Computed values

## CsNa2Bi (Fm-3m)
PET-OMat-S (machine-learned potential) results
lowest zone-center optical phonon frequency (negative if imaginary): 47.79 cm-1

## LaPbBi2 (P4/mmm)
r2SCAN results
K0: 52 GPa

## tetragonal CaTiO3 (I4/mcm)
PBEsol results
volume per atom: 11.1 A^3/atom
observed: volume 11.76 Å³/atom (298 K, diffraction)

## Hf5AlC2 (P-6m2)
r2SCAN results
mean density of states in a window of roughly ±0.2 eV centred on EF: 0.353 states/eV per atom